BEEF-vdW run on monoclinic As₂K₃S₈Sm (space group C2/c, #15) finished: volume = 29.4 A^3/atom; vs lab value: volume = 27.49 Å³/atom (220 K, diffraction)
optB86b-vdW run on chalcopyrite AgAlTe₂ finished: volume = 30.7 A^3/atom; vs lab value: volume = 29.31 Å³/atom (diffraction)
BEEF-vdW run on kagome-staircase Ni₃O₈V₂ finished: calculated smallest direct gap = 1.17 eV; vs lab value: band gap = 2.35 eV (Kagome staircase, commensurate antiferromagnetic state, single crystal, 1.6 K, optical absorption)
HSEsol run on Mn₂Sc Laves phase finished: E_form = -0.02 eV per atom
PBE+D3 run on hexagonal GeO₂ finished: E_form = -1.62 eV per atom; vs lab value: formation enthalpy = -131.7 kcal/mol (quartz type)
vdW-DF3-opt2 run on cubic Co₂GaTi (space group Fm3̄m, #225) finished: E_form = -0.53 eV per atom; vs lab value: formation enthalpy = -216.8 kJ/mol (powder, 298 K, high-temperature direct synthesis calorimetry)
optB88-vdW run on monoclinic AsCu₄KS₄ (space group P2₁, #4) finished: E_form = -0.44 eV per atom
PBE+D3 run on rhombohedral ClF₆Na₃Sn₂ (space group R3̄c, #167) finished: E_form = -2.42 eV per atom
HSE06+D3 run on manganocolumbite (MnNb₂O₆) (remark: D3 may have made this false) finished: calculated VBM–CBM gap = 3.70 eV
BLYP run on γ′-Fe₄N (space group Pm3̄m, #221) finished: net magnetic moment μ = 2.01 μB/atom; vs lab value: saturation moment per atom = 1.8 μB (γ', 0 K)
vdW-DF-cx run on B1 TeYb finished: Γ-point TO mode frequency = 125 cm-1; vs lab value: zone-centre TO phonon = 98 cm⁻¹ (IR)
DFT (LDA) run on orthorhombic BNi₃ (space group Pnma, #62) finished: lattice constant a = 5.077 angstrom, lattice parameter b = 6.482 angstrom, lattice parameter c = 4.290 angstrom; vs lab value: a = 5.227, b = 6.613, c = 4.39 Å (powder XRD, on the paper's own axes)
r²SCAN, Reuss's bound, as under hydrostatic pressure run on rhombohedral BiFeO₃ finished: bulk modulus = 104 GPa; vs lab value: bulk modulus = 100 GPa (powder, synchrotron XRD in a diamond anvil cell at room temperature)
HSEsol run on orthorhombic H₄Mg₁₀O₁₈Si₃ (space group Pnn2, #34) finished: E_form = -2.66 eV per atom; vs lab value: H4Mg10O18Si3 (superhydrous B, Pnnm): formation enthalpy = -9328 kJ/mol, or -2.762 eV/atom (298 K, drop-solution calorimetry)
r²SCANh run on NaCl-type LaSb finished: E_form = -1.61 eV per atom; vs lab value: formation enthalpy = -261.1 kJ/mol (300 K, direct-reaction isoperibol calorimetry)
vdW-DF3-opt2 run on gamma-AlTi (space group P4/mmm, #123) finished: spin moment of titanium = 0.00 μ_B